When a C-for-Si substitution in Si3Ti5 (space group P63/mcm) (site fraction 1/12) is calculated with PBEsol, the ΔE_sub is 1.94 eV.
We ran r²SCAN on PtSe6Ti3 (space group R-3) and found that its a-axis length is 6.205 angstrom and its c is 18.34 angstrom.
When a Cd-for-Ag substitution (site 1 of 3) in Ag3CsF6 (space group P1) (site fraction 1/9) is calculated with HSE06, the calculated max. energy gap near E_F is 1.495 eV, the calculated E_LUMO − E_HOMO is 1.478 eV, the total spin moment m_s of the cell is 1 μB and the highest spin moment of any atom is 0.593 μB.
When a vanadium-for-Mo substitution in Mo2NbSi6 (space group C222) (site fraction 1/8) is calculated with r²SCAN (remark: doubtful: the average over energy may be far from the value at the Fermi level itself, and can even change the other way), the N(E) within ~0.4 eV of E_F is 0.283 states/eV per atom.
When the neutral Nb vacancy in HfMo2N4Nb (space group P3m1) (supercell size: 32 atoms) is calculated with r2SCAN+SOC, the N(E) within ~0.4 eV of E_F is 0.461 states/eV per atom.
When YZn6Zr (space group P-6m2) is calculated with r²SCAN, the a-axis length is 6.022 angstrom, the c is 4.344 angstrom, the theoretical density is 6.968 g/cm^3, the ⟨d_NN⟩ is 2.739 angstrom and the Zr–neighbour distance averaged over the 12 closest atoms is 2.934 angstrom.
We ran PET-OMat-S (machine-learned potential) on a neutral Se vacancy in Rb5RhSeO2 (space group P4/mmm) (36-atom cell, from the pure elements) and found that its defect formation enthalpy ΔH_f is 3.95 eV.
When BLaPt3 (space group P4mm) is calculated with PBEsol, the bulk modulus B_0 is 186 GPa.
When the neutral B vacancy in BPd4Pt2 (space group Fddd) (supercell size: 28 atoms) is calculated with PBEsol, the N(E) within ~0.4 eV of E_F is 1.169 states/eV per atom.
We ran r2SCAN+SOC on the (1 1 0) surface plane of AlTa2W (space group P4/mmm) (9.4 Å thick film) and found that its specific surface energy is 2.40 J m⁻².
When a (010)-cut slab of CrPt5 (approx. thickness 12 Å, Ni instead of the outermost Pt) is calculated with HSE06, the N(E) within ~0.2 eV of E_F is 0.350 states/eV per atom, the spin polarization P close to the Fermi level is 46.70 % and the highest spin moment of any atom is 3.226 μB.
When a Cd-for-In substitution (next to 1 In and 3 Se) in GaIn2Se3 (space group C2/m) (site fraction 1/12) is calculated with SevenNet-0+D3(BJ) (machine-learned potential) (remark: doubtful: it relaxed to a cell whose proportions differ from the given one's by over 8%), the ΔE_sub is 0.43 eV.
We ran PBEsol on Sc2Te3 (space group C2/c) and found that its volume is 28.6 Å3/atom. Experiment gives Sc2Te3 (Fddd) a volume of 29.41 Å³/atom (298 K, diffraction).
When the (1 0 0) surface plane of Be3O4Zn (space group I-42m) (8.0 Å thick film) is calculated with r2SCAN+D3(BJ)-ATM, the calculated lowest direct bandgap is 0.919 eV.
We ran SCAN+rVV10 on the neutral Au vacancy (4-fold site) in Au3Ba2GeSn4 (space group P-4m2) (pure-element reservoirs, 30-atom supercell) (remark: doubtful: it includes the strain energy of another functional's geometry) and found that its defect formation enthalpy ΔH_f is 1.32 eV.
We ran PBEsol on CsRbTe3 (space group Cmc21) (remark: doubtful) and found that its harmonic average of the effective mass of holes over crystal directions is 0.521 mₑ.
We ran BEEF-vdW on InSn5 (space group Cmmm) and found that its calculated bandgap energy is 0.00 eV.
We ran HISS on the (001) surface of ZrPtSi2 (space group Cmcm) (3.9 Å film) and found that its N(E) within ~0.2 eV of E_F is 0.350 states/eV per atom.
When Mg7CuPb4 (space group Imm2) (middle pair) is calculated with vdW-DF3-opt2, the N(E) within ~0.4 eV of E_F is 0.233 states/eV per atom.
We ran PBEsol on a neutral Ni antisite on the Al site (6-fold site) in Al8Ni6Zn (space group R-3) (supercell size: 60 atoms) and found that its N(E) within ~0.4 eV of E_F is 0.401 states/eV per atom.
We ran PBEsol on ordered Zr0.25Ti0.75Sb0.5P0.5 (space group P3m1) and found that its N(E) within ~0.4 eV of E_F is 0.427 states/eV per atom.
When the (100) surface of Si2CGe (space group C2) (17.2 Å film) is calculated with r²SCAN, the ⟨d_NN⟩ is 2.007 angstrom, the film thickness (nucleus to nucleus) is 16.59 angstrom and the shortest interatomic distance d_min is 1.790 angstrom.
We ran TM on a (100)-cut slab of SZr (approx. thickness 9 Å, O instead of the outermost S) and found that its N(E) within ~0.2 eV of E_F is 0.637 states/eV per atom.
We ran WC on Ge6Ti2V (space group C222) (remark: doubtful: it includes the strain energy of another functional's geometry) and found that its enthalpy of formation is -0.42 eV atom⁻¹.
When ordered Zr0.25Ti0.75FeH (space group Fmm2) is calculated with PBEsol+DMFT, the largest persistent d-electron local moment in the paramagnet is 0.387 μB, the largest instantaneous d-electron local moment is 1.739 μB and the quasiparticle mass renormalisation is 1.495.
We ran r²SCAN on Ca4Bi2O (space group I4/mmm) and found that its average electron effective mass is 0.24 mₑ.
When the (1 0 0) surface plane of AsCr2 (space group P4/nmm) (8.7 Å thick film) is calculated with MS0 (remark: doubtful: it includes the strain energy of another functional's geometry), the specific surface energy is 1.22 J m⁻².
When the (1 0 0) surface plane of Ba8Ca (space group I4/mmm) (19.1 Å thick film) is calculated with HSE12s, the calculated bandgap energy is 0.00 eV.
We ran PET-OMat-S (machine-learned potential) on an Au-for-Pt substitution (site 3 of 4) in HfPt9Zn2 (space group P4/mmm) (site fraction 1/18) and found that its ΔE_sub is 0.27 eV.
When Fe2Ni3PdPt2 (space group P4mm) is calculated with GAM, the N(E) within ~0.4 eV of E_F is 0.878 states/eV per atom, the spin polarization P close to the Fermi level is -61.85 % and the highest spin moment of any atom is 3.308 μB.
We ran HSE06 on the (101) surface of BaPbCl4 (space group P4/mmm) (4.1 Å film) and found that its ⟨d_NN⟩ is 3.068 angstrom, its film thickness (nucleus to nucleus) is 2.251 angstrom and its shortest interatomic distance d_min is 3.019 angstrom.
We ran r²SCAN on Ge4Pd5Pt4 (space group I4/m) and found that its N(E) within ~0.4 eV of E_F is 0.317 states/eV per atom.